Ga₄Al₃PAs₆ (R3m), +3% uniaxial deformation along [0001]
functional: DFT-r2SCAN
volume: 22.9 Å³/atom

La5Ag (P4/mmm)
functional: optB88-vdW
volume: 34.9 Å³/atom

KIO3 (Pmn21)
functional: mBEEF
volume: 18.4 Å³/atom
measured: KIO3 (P1): volume 17.78 Å³/atom (diffraction)

sodium thiophosphate (Na₃PS₄) (Pmn2₁)
functional: DFT-PBEsol
volume: 25.7 Å³/atom
measured: Na3PS4 (P-421c): volume 21.44 Å³/atom (300 K, diffraction)

SnGe (P6̄m2)
functional: MS1
volume: 29.2 Å³/atom

La₄Sc (R3̄m), pressurized to 1 GPa
functional: DFT-HSE06
volume: 34.4 Å³/atom

4H-silicon carbide, pressurized to 2.5 GPa
functional: Tersoff (force field)
volume: 10.2 Å³/atom
measured: SiC (R3m) at ambient pressure: volume 10.33 Å³/atom (diffraction)

Ru₂Pt (I4/mmm)
functional: DFT-HSE06
volume: 13.9 Å³/atom

Y₄PNS₂ (P2/m)
functional: r2SCAN+SOC
volume: 20.0 Å³/atom

Ca₃Cd₂Al (P4/mmm)
functional: DFT (LDA)
volume: 24.6 Å³/atom

MnPdCuGe2 (I-4m2)
functional: DFT-PBEsol
volume: 15.3 Å³/atom

RuPt₅ (Cmmm)
functional: DFT-HSE06
volume: 14.8 Å³/atom

LiCaP (P6̄m2)
functional: PET-OMat-S (machine-learned potential)
volume: 20.0 Å³/atom

TaNb₂ (Cmcm)
functional: DFT-HSE06
volume: 17.9 Å³/atom

SnMgSSe (P4̄m2)
functional: DFT-r2SCAN
volume: 29.8 Å³/atom

MgZrN₂ (I4₁/amd)
functional: DFT-r2SCAN
volume: 11.4 Å³/atom

ScAg₃As₂O₈ (C2/m), +3% uniaxial deformation along [010]
functional: TM
volume: 13.5 Å³/atom

SnPb₄SeTe₄ (C2/m)
functional: revPBE0
volume: 33.7 Å³/atom

strontium peroxide (SrO₂) (Pna2₁)
functional: AM05
volume: 14.8 Å³/atom
measured: SrO2 (I4/mmm): volume 13.76 Å³/atom (diffraction)

AgCuHgSnTe₄ (I4̄), pressurized to 8 GPa
functional: WC
volume: 27.5 Å³/atom

Mg₂LiGaS₄ (I4̄2m)
functional: r2SCAN+rVV10+SOC
volume: 21.2 Å³/atom

cesium lead bromide (CsPbBr₃) (R3̄c), under biaxial strain of -1.5% in the (0001) plane
functional: DFT-PBEsol
volume: 39.2 Å³/atom
measured: unstrained CsPbBr3 (Pnma): volume 39.83 Å³/atom (diffraction)

CaZn₃O₄ (R3̄m)
functional: PET-OMat-S (machine-learned potential)
volume: 11.1 Å³/atom

VWIrPt (Pmmm)
functional: DFT-PBEsol
volume: 14.2 Å³/atom